Calculated properties

| crystal | symmetry | case | theory | remark | volume [Å³/atom] | expt. |
|---|---|---|---|---|---|---|
| Ca2V2S3O3 | Fmm2 | - | r²SCAN | not the ground state; doubtful: it relaxed to a cell whose proportions differ from the given one's by over 8% | 15.8 | - |
| orthorhombic FeCuSn | Cmcm, #63 | - | HSE | - | 16.0 | - |
| La2YScO6 | P21/c | - | GGA-PBEsol | - | 14.0 | - |
| tetragonal dicalcium germanate | I4/mmm, #139 | at p = 16 GPa | rigid-ion Morse (force field) | - | 10.8 | Ca2GeO4 (Pnma) at ambient pressure: volume = 14.46 Å³/atom (295 K, diffraction) |
| monoclinic Pb₂MgZnSe₄ | Pm, #6 | - | r²SCAN | - | 30.9 | - |
| trigonal Cd₈S₅Se₂Te | P3m1, #156 | - | GGA-PBEsol | - | 26.7 | - |
| Au4In3Sn3Sb2 | R3m | +1% biaxial strain in the (0001) plane | PET-OMAD-S (machine-learned potential) | - | 24.6 | - |
| trigonal InMnVCl₆ | P312, #149 | - | GGA-PBEsol | - | 25.4 | - |
| trigonal TiNb₃Pd₁₂ | P3̄m1, #164 | - | GGA-PBEsol | - | 14.9 | - |
| rhombohedral CdZn₄Se₄Te | R3m, #160 | - | Stillinger-Weber (force field) | - | 24.8 | - |
| orthorhombic Zr₂CoNi | Amm2, #38 | - | r²SCAN | - | 16.3 | - |
| orthorhombic BeHg₃SeTe₃ | Amm2, #38 | at p = 1 GPa | r²SCAN | - | 29.9 | - |
| cubic IrPd₃ | Pm3̄m, #221 | - | GGA-PBEsol | - | 14.4 | - |
| trigonal Zr₃NbGa₂C₂ | P3̄m1, #164 | - | PET-OMat-S (machine-learned potential) | - | 16.4 | - |
| Ru2Al3Ga | C2 | - | PET-OMat-S (machine-learned potential) | - | 14.1 | - |
| rhombohedral In₄BP₂As₃ | R3m, #160 | - | GGA-PBEsol | - | 24.2 | - |
| cubic AgTlVF₆ | F4̄3m, #216 | - | LDA | - | 16.1 | - |
| orthorhombic Nb₄ReMo | Cmmm, #65 | - | PET-OMat-S (machine-learned potential) | - | 17.2 | - |
| cubic MoMnIrGe | F4̄3m, #216 | - | r²SCAN | doubtful | 14.0 | - |
| hexagonal YPdGa | P6̄2m, #189 | biaxial ε∥ = -2.4%, (0001) plane | CHGNet 0.3.0 (machine-learned potential) | - | 19.9 | - |
| O1-NiO2 | P-3m1 | -1.5% uniaxial strain along [0001] | r²SCAN+D3(BJ) | - | 9.6 | - |
| Ba3TiO5 | P-43m | - | r²SCAN | - | 19.6 | - |
| rhombohedral AlGaN₂ | R3̄m, #166 | - | SevenNet-0 (machine-learned potential) | - | 8.9 | - |
| rhombohedral Ti₃MoSe₆ | R3̄, #148 | - | r²SCAN | - | 20.6 | - |
| monoclinic MgZnW₂O₈ | P2, #3 | - | LDA | - | 10.6 | - |
| monoclinic Sc₃S₄ | C2/m, #12 | biaxial ε∥ = -0.75%, (010) plane | PET-OMat-S (machine-learned potential) | - | 20.0 | - |
| orthorhombic MnCo | Pnma, #62 | - | HSE | - | 9.9 | - |
| rhombohedral In₆GaAs₂Sb₅ | R3m, #160 | - | MACE-MPA-0 (machine-learned potential) | - | 33.5 | - |
| SbNiF6 | R-3 | at 3 GPa | LDA | - | 11.6 | - |
| tetragonal Rh₈Ge | I4/mmm, #139 | - | CHGNet 0.3.0 (machine-learned potential) | - | 14.3 | - |
| trigonal Fe₂Pt | P3̄m1, #164 | at p = 20 GPa | HSE | - | 12.7 | - |
| tetragonal MoCrPt₆ | P4/mmm, #123 | biaxial ε∥ = +1%, (100) plane | MACE-MPA-0 (machine-learned potential) | - | 15.5 | - |